Simulation summary

When CoPd (space group R3̄m, no. 166) is calculated with WC, the density of states within about 0.4 eV of the Fermi level is 1.225 states/eV per atom, the spin polarisation near the Fermi level is -72.48 % and the largest spin moment on one atom is 1.942 μB. When Co0.5Pd0.5 (alloy, Fm-3m) is measured, the ordered moment is 1.97 μB (for Co, magnetic diffuse neutron scattering).
We ran DFT (LDA) on Mg2VO4 (space group Fd-3m) (spins ferromagnetic) (remark: doubtful: the average over energy may be far from the value at the Fermi level itself, and can even change the other way) and found that its density of states within about 0.4 eV of the Fermi level is 0.378 states/eV per atom and its spin polarisation near the Fermi level is 97.14 %.